Calculated properties

Q: What does DFT-HSE06 give for YScGa2N4 (No. 123) (on the lattice of YScIn2N4)?
A: The min. optical phonon freq. at Γ (imag. as negative) is -266.6 cm^-1.

Q: What does r²SCAN+SOC give for MnS (No. 119)?
A: The magnetization M is 0.00 Bohr magnetons per atom.

Q: What does optB88-vdW give for Hf2ZrIn (P4/mmm)?
A: The E_form is -0.14 eV per atom.

Task: estimate the r²SCAN+SOC result for Ta2NbWRu2 (No. 65).
Answer: average DOS within approximately ±0.2 eV of the Fermi level 0.638 states/eV per atom

Task: estimate the DFT-r2SCAN result for LaPtSbO6 (No. 149) (+0.8% biaxial strain in the (0001) plane).
Answer: static εr 13.4

Task: estimate the DFT-r2SCAN result for RbAsCl3F (P1).
Answer: mean electronic dielectric constant ε∞ 2.637 and directionally averaged long-wavelength refractive index 1.624

Q: What does DFT-PBEsol give for TiNiCo4 (No. 216)?
A: The calculated bandgap is 0.00 eV.

Task: estimate the vdW-DF3-opt2 result for Ta8Co2SiGe (No. 89).
Answer: atomic volume 15.8 Å3/atom

Task: estimate the DFT-r2SCAN result for RbAuSeO2 (No. 15).
Answer: atomic volume 22.9 Å3/atom

Q: What does DFT-PBEsol give for Zr3Mg (No. 47)?
A: The density ρ is 5.664 g/cc, the mean NN distance is 3.091 Å, the cell parameter a is 3.165 Å, the b-axis lattice constant is 4.190 Å, the cell parameter along the c axis is 6.587 Å and the mean Mg-site bond distance (CN = 12) is 3.154 Å.

Task: estimate the MN12-SX result for BaFe2C2 (I4/mmm) (+1.5% biaxial strain in the (001) plane).
Answer: average DOS within approximately ±0.2 eV of the Fermi level 0.200 states/eV per atom

Task: estimate the DFT-PBEsol result for HfPtAg (No. 107).
Answer: min. optical phonon freq. at Γ (imag. as negative) 117.4 cm^-1

In experiments on unstrained CdF2 (Fm-3m), the volume is 13.03 Å³/atom (diffraction).
Task: estimate the PBEsol+D3 result for fluorite CdF2 (-0.75% uniaxial strain along [111]).
Answer: atomic volume 12.9 Å3/atom

Q: What does SCAN give for Ni6GeAs (No. 123) (remark: doubtful: it includes the strain energy of another functional's geometry)?
A: The E_form is -0.24 eV per atom.

Q: What does DFT-r2SCAN give for InAl4P2As3 (No. 160)?
A: The me* is 0.34 m₀.

Q: What does r²SCAN+D3(BJ) give for ScAs3Se4Te2 (Cm)?
A: The density ρ is 5.351 g/cc, the mean NN distance is 2.555 Å, the cell parameter a is 19.86 Å, the b-axis lattice constant is 3.839 Å, the cell parameter along the c axis is 6.897 Å and the lattice parameter β (conventional cell) is 96.99 degrees.

Q: What does optB88-vdW give for Cu4Hg2SiGeS8 (Pm)?
A: The calculated bandgap is 0.30 eV.

Q: What does OFR2 give for NbV2Rh3 (P4/mmm) (remark: doubtful: it includes the strain energy of another functional's geometry)?
A: The E_form is -0.39 eV per atom.

Experiment gives AuIn2 (Fm-3m) a formation enthalpy of -18 kcal/mol (298.15 K).
Task: estimate the mBEEF result for AuIn2 (No. 129) (remark: doubtful: it includes the strain energy of another functional's geometry).
Answer: E_form -0.07 eV per atom

Task: estimate the vdW-DF-C09 result for LiBa2TiO6 (No. 225).
Answer: calculated bandgap 0.00 eV

Q: What does PET-OMat-S (machine-learned potential) give for Ru3AgNi2 (No. 156)?
A: The min. optical phonon freq. at Γ (imag. as negative) is 54.75 cm^-1.

Q: What does DFT-PBEsol give for V3WGa2C2 (No. 156)?
A: The average DOS within approximately ±0.2 eV of the Fermi level is 0.557 states/eV per atom, the modulus of rigidity (Hill average) is 129.3 GPa, the E_Hill is 319.6 GPa, the c11 is 357.4 GPa, the c12 is 88.62 GPa and the c13 is 149.5 GPa.

Q: What does DFT-HSE06 give for HfPtPdAu (No. 119) (on the lattice of HfPtPdCu) (remark: without LO-TO splitting)?
A: The highest optical phonon frequency at Γ is 196 cm^-1.

Task: estimate the DFT-r2SCAN result for RbNaLi2S2 (No. 99).
Answer: E_form -1.38 eV per atom

When IrSn (P63/mmc) is measured, the volume is 19.05 Å³/atom (diffraction).
Task: estimate the HSE12s result for NiAs-type IrSn.
Answer: atomic volume 19.1 Å3/atom

Task: estimate the DFT-HSE06 result for BaMgAu2Sn (F222).
Answer: calculated bandgap 0.00 eV

Q: What does DFT-r2SCAN give for Rh3P2 (No. 115)?
A: The cell parameter a is 3.342 Å, the cell parameter along the c axis is 6.213 Å, the density ρ is 8.871 g/cc, the mean NN distance is 2.318 Å and the mean nearest-neighbour (NN) distance of phosphorus for a coordination number of 7 is 2.401 Å.

Q: What does r²SCAN+SOC give for SnZn3Se3Te (R3m) (remark: doubtful: it includes the strain energy of another functional's geometry)?
A: The E_form is -0.56 eV per atom.

Task: estimate the DFT-r2SCAN result for Ca3CoC4 (C2/m).
Answer: min. optical phonon freq. at Γ (imag. as negative) 83.20 cm^-1

Task: estimate the DFT-HSE06 result for LaTiPd2 (P4/mmm) (on the lattice of LaScPd2).
Answer: calculated bandgap 0.00 eV

Q: What does DFT-PBEsol give for ReGe (P213) (on the lattice of ReSi)?
A: The electron-phonon mass enhancement parameter λ is 0.559 and the mean free path le of conduction electrons at 300 K is 2.784 nm.

Task: estimate the PBEsol+DMFT result for Sc2Ru3Pt (No. 166).
Answer: largest paramagnetic-state d-shell local moment at long times 0.154 μ_B, instantaneous d-shell moment (maximum over sites) 1.542 μ_B and quasi-particle mass in units of the bare band mass 1.187